Simulation summary

## GaP (R-3m), +0.75% biaxial strain parallel to (0001)
r²SCAN results
volume: 20.9 Å³ per atom
measured: unstrained GaP (F-43m): volume = 20.24 Å³/atom (diffraction)

## HfRu2IrO8 (C2/m)
GGA-PBE results
density of states within about 0.4 eV of the Fermi level: 0.647 states/eV per atom

## Ba₄HfZrTi₂O₁₂ (Amm2), +1% biaxial strain parallel to (100)
PET-OMat-S (machine-learned potential) results
volume: 14.5 Å³ per atom

## WNi (P4/mmm)
GGA-PBEsol results
energy of formation: 0.05 eV per atom

## Sr₂HfTiO₆ (C2/m)
vdW-DF-C09 results
remark: doubtful
hole mass (harmonic mean over directions): 1.767 m_e

## TiO2-II (Pbcn), +1% uniaxial strain along [001]
vdW-DF-C09 results
energy relative to the unstrained cell: 0.851 meV/atom
uniaxial stress, positive in tension: 2.662 GPa

## GdScO₃ (P3m1)
MACE-MPA-0+D3(BJ) (machine-learned potential) results
lowest optical phonon at the zone centre (negative if imaginary): 140.2 cm⁻¹

## EuEr₂O₄ (Pnma)
PBE+U results
energy of formation: -3.77 eV per atom

## Ge₄SSe₃ (Pm), under uniaxial strain of +3.6% in the [100] direction
HSE06@PBE results
computed smallest direct gap: 1.830 eV

## Li₂GeTeO₆ (R3)
PBE+D3(BJ) results
mean electron mass: 0.53 electron masses

## MgCdHg₂Te₄ (Pmm2), under uniaxial strain of +0.75% in the [001] direction
GGA-PBE results
volume: 36.1 Å³ per atom

## Y2Ru3Fe3Si4 (P2/m)
PET-OMat-S (machine-learned potential) results
lowest optical phonon at the zone centre (negative if imaginary): -25.90 cm⁻¹

## Bi2O3 (Fdd2)
GGA-PBEsol results
longest distance from O to its first shell of neighbours: 2.261 Å

## RuPdGe₂ (P2₁)
MACE-MPA-0 (machine-learned potential) results
volume: 14.9 Å³ per atom

## SnSi₅ (Imm2)
MACE-MPA-0 (machine-learned potential) results
lowest optical phonon at the zone centre (negative if imaginary): 105.9 cm⁻¹

## Ge₃Hf₃N₈ (P-6)
PET-OMat-S (machine-learned potential) results
bulk modulus: 140 GPa

## MnPt₅Ni₆ (P4/mmm), +2% biaxial strain parallel to (001)
r²SCAN results
volume: 13.1 Å³ per atom

## Zn₂PH (P-6m2), P = 4 GPa
r²SCAN results
remark: doubtful: the average over energy may be far from the value at the Fermi level itself, and can even change the other way
density of states within about 0.2 eV of the Fermi level: 0.032 states/eV per atom

## SnHfO4 (Cmmm)
CHGNet 0.3.0 (machine-learned potential) results
shear modulus (Hill average): 70.36 GPa
Young's modulus (Hill average): 185.7 GPa
Poisson's ratio (Hill average): 0.320
longitudinal speed of sound in a polycrystal: 5.806 km/s
transverse speed of sound in a polycrystal: 2.987 km/s
elastic Debye temperature: 427.1 K

## ThFe₂H₂ (P6/mmm)
GGA-PBEsol results
volume: 11.1 Å³ per atom

## Ba₂ScTaO₆ (P4/mmm), +1% biaxial strain parallel to (110)
PET-OMat-S (machine-learned potential) results
volume: 14.6 Å³ per atom

## Cd₃HgTe₄ (P3m1)
Stillinger-Weber (force field) results
volume: 33.9 Å³ per atom

## NiCu2Al (Cmmm), +3% biaxial strain in the (010) plane
EAM (force field) results
remark: doubtful: it relaxed to a cell whose proportions differ from the given one's by over 8%
volume: 13.0 Å³ per atom

## Ba₂ZrTiO₆ (P4mm), -2% biaxial strain parallel to (001)
PET-OMAD-S (machine-learned potential) results
energy relative to the unstrained cell: 11.47 meV/atom
mean in-plane stress, positive in tension: -6.831 GPa